crystal; symmetry; system; method; result; experiment
Sr2HfTiO6; Pmm2; -2.4% biaxial strain in the (001) plane; PBEsol; "lattice constant a 3.914 Å; lattice constant b 7.742 Å; lattice constant c 4.173 Å; density 6.534 g/cm³; mean distance to the nearest neighbour 2.053 Å; shortest distance from Ti to its first shell of neighbours 1.820 Å"; -
8H-SZn; -; pressurized to 4 GPa; PBEsol; "lattice constant a 3.730 Å; lattice constant c 24.40 Å; density 4.402 g/cm³; mean distance to the nearest neighbour 2.285 Å; shortest distance from S to its first shell of neighbours 2.284 Å; longest distance from S to its first shell of neighbours 2.289 Å"; "SZn (8H, P63mc) at ambient pressure: a = 3.82, c = 24.96 Å; SZn (α, hexagonal, P63mc) at ambient pressure: density = 3.98 g/cm³"
Co4Cr4Ga7; I4/mmm; -; PBE; "lattice constant a 12.91 Å; lattice constant c 5.045 Å"; -
O4VW; P2/m; ε_[001] = +0.75%, uniaxial; PBE; "lattice constant a 4.739 Å; lattice constant b 2.852 Å; lattice constant c 4.805 Å; density 7.644 g/cm³; mean distance to the nearest neighbour 1.969 Å; shortest distance from V to its first shell of neighbours 1.982 Å"; -
NbO4Y; P-4m2; -; r²SCAN; "lattice constant a 3.571 Å; lattice constant c 5.395 Å; density 5.934 g/cm³; mean distance to the nearest neighbour 2.093 Å; shortest distance from Nb to its first shell of neighbours 2.016 Å; longest distance from Nb to its first shell of neighbours 2.016 Å"; NbO4Y (β-fergusonite, C2/c): density = 5.57 g/cm³ (calculated from cell)
F9K5Mn; Pmc21; -; PBE+U; "lattice constant a 7.649 Å; lattice constant b 11.04 Å; lattice constant c 6.483 Å"; -
GePdTi; P-62m; -; PBE; "lattice constant a 6.650 Å; lattice constant c 3.726 Å; density 7.923 g/cm³; mean distance to the nearest neighbour 2.583 Å; shortest distance from Pd to its first shell of neighbours 2.498 Å; longest distance from Pd to its first shell of neighbours 2.540 Å"; a = 6.603, c = 3.7 Å (293 K, diffraction)
h-BN; -; ε_[1-100] = +3%, uniaxial; rev-vdW-DF2; "lattice constant a 2.565 Å; lattice constant c 6.597 Å; density 2.233 g/cm³; mean distance to the nearest neighbour 1.459 Å; shortest distance from B to its first shell of neighbours 1.459 Å; longest distance from B to its first shell of neighbours 1.485 Å"; "unstrained BN (hexagonal, P63/mmc): density = 2.25 g/cm³ (theoretical); unstrained BN (hexagonal, h-BN, P63/mmc): a = 2.507 Å (297 K)"
GeHfCSn; R3m; -; PBEsol; "lattice constant a 3.688 Å; lattice constant c 20.86 Å; density 7.739 g/cm³; mean distance to the nearest neighbour 2.299 Å; shortest distance from Hf to its first shell of neighbours 2.197 Å; longest distance from Hf to its first shell of neighbours 2.197 Å"; -
GaLiMg6O8; P4/mmm; ε_[110] = +2%, uniaxial; PBE; "lattice constant a 4.275 Å; lattice constant c 8.432 Å; density 3.777 g/cm³; mean distance to the nearest neighbour 2.039 Å; shortest distance from O to its first shell of neighbours 1.916 Å; longest distance from O to its first shell of neighbours 2.300 Å"; -
MnSi2; I4/mcm; -; PBE; "lattice constant a 5.683 Å; lattice constant c 4.660 Å; density 4.903 g/cm³; mean distance to the nearest neighbour 2.410 Å; shortest distance from Mn to another atom 2.330 Å"; MnSi2 (tetragonal): density = 5.24 g/cm³
SiTeZr; P4/nmm; ε_[110] = -2%, uniaxial; PBE+D3(BJ); "lattice constant a 3.650 Å; lattice constant c 9.188 Å; density 6.699 g/cm³; mean distance to the nearest neighbour 2.735 Å; shortest distance from Si to its first shell of neighbours 2.558 Å; longest distance from Si to its first shell of neighbours 2.791 Å"; "unstrained SiTeZr (P4/nmm): a = 3.7, c = 9.51 Å; unstrained SiTeZr (tetragonal, P4/nmm): density = 6.309 g/cm³ (X-ray density from lattice parameters)"
O8Sn5Zn3; P4mm; -; rev-vdW-DF2; "lattice constant a 3.898 Å; lattice constant c 18.19 Å; density 5.511 g/cm³; mean distance to the nearest neighbour 2.148 Å"; -
VGe2As; -; sheet; PBE; "lattice constant a 3.720 Å; mean distance to the nearest neighbour 2.507 Å; height between the outermost atoms 4.096 Å; shortest distance from As to its first shell of neighbours 2.451 Å; longest distance from As to its first shell of neighbours 2.698 Å"; -
AlLiP3Ta; Ama2; -; PBEsol; "lattice constant a 5.019 Å; lattice constant b 7.123 Å; lattice constant c 12.96 Å; density 4.411 g/cm³; mean distance to the nearest neighbour 2.386 Å; shortest distance from Li to its first shell of neighbours 2.495 Å"; -
F3KNb; Pm-3m; pressurized to 12 GPa; PBE; "lattice constant a 4.147 Å; density 4.400 g/cm³; mean distance to the nearest neighbour 2.245 Å; mean distance from the K site to its 12 nearest neighbours 2.932 Å"; -
MoS3SeW; P3m1; ε_[1-100] = +1.5%, uniaxial; PBE+D3(BJ); "lattice constant a 3.216 Å; lattice constant c 24.49 Å; density 6.952 g/cm³; mean distance to the nearest neighbour 2.426 Å; shortest distance from W to its first shell of neighbours 2.406 Å; longest distance from W to its first shell of neighbours 2.537 Å"; -
CeGa2SbTi2; P4mm; pressurized to 0.5 GPa; PBE; "lattice constant a 4.081 Å; lattice constant c 7.732 Å; density 6.409 g/cm³; mean distance to the nearest neighbour 2.783 Å; shortest distance from Sb to its first shell of neighbours 2.923 Å; longest distance from Sb to its first shell of neighbours 3.099 Å"; -
As2MoP2W; Cm; -; PBEsol; "lattice constant a 11.43 Å; lattice constant b 3.194 Å; lattice constant c 5.129 Å; density 8.721 g/cm³; mean distance to the nearest neighbour 2.354 Å; β of the conventional cell 90.58 °"; -
Ba2Fe3LaO9; P-3m1; -; LDA; "lattice constant a 5.425 Å; lattice constant c 6.612 Å; density 7.144 g/cm³; mean distance to the nearest neighbour 2.067 Å; shortest distance from La to its first shell of neighbours 2.616 Å; longest distance from La to its first shell of neighbours 2.713 Å"; -
AsNb8P7; C2; ε_[100] = +1.5%, uniaxial; PBE; "lattice constant a 4.829 Å; lattice constant b 11.38 Å; lattice constant c 9.507 Å; density 6.576 g/cm³; mean distance to the nearest neighbour 2.539 Å; shortest distance from As to its first shell of neighbours 2.600 Å"; -
AgAl; R-3m; +2.4% uniaxial strain along [0001]; PBE; "lattice constant a 2.946 Å; lattice constant c 13.68 Å; density 6.535 g/cm³; mean distance to the nearest neighbour 2.844 Å; shortest distance from Ag to its first shell of neighbours 2.844 Å; longest distance from Ag to its first shell of neighbours 2.946 Å"; -
C2GeSi; P-6m2; pressurized to 8 GPa; PBE+D3(BJ); "lattice constant a 3.145 Å; density 4.015 g/cm³; mean distance to the nearest neighbour 1.816 Å; shortest distance from C to its first shell of neighbours 1.816 Å; longest distance from C to its first shell of neighbours 1.816 Å; change in volume -13.54 %"; -
O13Ta6; C2/m; biaxial ε_∥ = +0.8%, (001) plane; PBE; "lattice constant a 12.38 Å; lattice constant b 4.095 Å; lattice constant c 10.59 Å; density 8.124 g/cm³; mean distance to the nearest neighbour 1.947 Å; shortest distance from Ta to its first shell of neighbours 1.814 Å"; -
Al3In2Sb5; R3m; -; PBE; "lattice constant a 4.504 Å; lattice constant c 55.20 Å; density 4.723 g/cm³; mean distance to the nearest neighbour 2.720 Å"; -
Dion–Jacobson LaO7RbTa2; -; biaxial ε_∥ = +1%, (110) plane; r²SCAN; "lattice constant a 3.889 Å; lattice constant c 11.36 Å; density 6.752 g/cm³; mean distance to the nearest neighbour 2.116 Å; shortest distance from Ta to its first shell of neighbours 1.791 Å; longest distance from Ta to its first shell of neighbours 1.992 Å"; unstrained LaO7RbTa2 (tetragonal layered perovskite, P4/mmm): a = 3.881, c = 11.121 Å (powder, X-ray diffraction)
Al3InO6; Cm; biaxial ε_∥ = +0.8%, (001) plane; PBEsol; "lattice constant a 11.13 Å; lattice constant b 2.994 Å; lattice constant c 6.298 Å; density 4.795 g/cm³; mean distance to the nearest neighbour 1.867 Å; shortest distance from In to its first shell of neighbours 2.021 Å"; -
Mg2O4Si; I4/mmm; -; PBE; "lattice constant a 3.502 Å; lattice constant c 10.73 Å; density 3.552 g/cm³; mean distance to the nearest neighbour 1.823 Å; shortest distance from Mg to another atom 1.960 Å"; Mg2O4Si (olivine, Pnma): density = 3.2136 g/cm³ (298 K, X-ray diffraction)
CoNbTe2; -; atomically thin sheet; PBEsol; "lattice constant a 6.247 Å; lattice constant b 7.624 Å; mean distance to the nearest neighbour 2.520 Å; height between the outermost atoms 4.667 Å; shortest distance from Co to its first shell of neighbours 2.451 Å; longest distance from Co to its first shell of neighbours 2.847 Å"; -
NiRuSi4; R-3m; -; PBEsol; "lattice constant a 3.861 Å; lattice constant c 19.38 Å; density 5.416 g/cm³; mean distance to the nearest neighbour 2.352 Å"; -
CoGe2IrMn2; P-6m2; -; PBEsol; "lattice constant a 4.148 Å; lattice constant c 5.170 Å; density 10.91 g/cm³; mean distance to the nearest neighbour 2.426 Å"; -
EuRh2Si; P63/mmc; -; PBE+U; "lattice constant a 5.707 Å; lattice constant c 15.10 Å"; -